Computed values

formula & space group & expt. & theory & formation energy [eV per atom] \\
\hline
CeCoIn₅ & #123 & - & r2SCANh & -0.4 \\
SnF₄ & #139 & formation enthalpy -1171 kJ/mol & DFT (PBEsol) & -2.4 \\
rock-salt EuTe & - & formation enthalpy -389.9 kJ/mol, or -2.021 eV/atom & r2SCAN+D4 & -2.0 \\
CoB & Pnma & - & optB86b-vdW & -0.4 \\
gamma-CuBr & - & formation enthalpy -25 kcal/mol (298 K) & HSEsol & -0.5 \\
L12 FePd3 & Pm-3m & formation enthalpy -63.99 kJ/mol (high-temperature direct synthesis calorimetry) & DFT (PBEsol) & -0.1 \\
Co₃Al₂Si₃O₁₂ & #230 & - & r2SCAN0 & -2.8 \\
antigorite m = 17 (Mg₄₈Si₃₄O₈₅(OH)₆₂) & - & formation enthalpy -70905 kJ/mol, or -2.5254 eV/atom (antigorite, 298 K, natural sample B, slight iron content, drop solution calorimetry) & revPBE+D3 & -2.2 \\
α-Mg₃Sb₂ & - & formation enthalpy -313 kJ/mol (trigonal, 298 K) & DFT (r2SCAN) & -0.5 \\
CrSb₂ & #58 & - & DFT (PBE) & 0.1 \\
Ba₂GdInTe₅ & #36 & - & rVV10 & -1.3 \\
BaEr₂ZnO₅ & #62 & - & DFT-LDA & -3.3 \\
CsCl-type ScAu & - & formation enthalpy -152 kJ/mol, or -0.789 eV/atom & PET-OMat (a learned potential that was trained on PBE), at its own relaxed structure and not DFT's & -0.8 \\
full-Heusler Ru₂MnSi & - & - & r2SCAN+D4 & -0.6 \\
EuCdGeSe₄ & #40 & - & DFT (PBE) & -0.9 \\
C15 TaV₂ & #227 & - & r2SCAN+D3 & -0.1 \\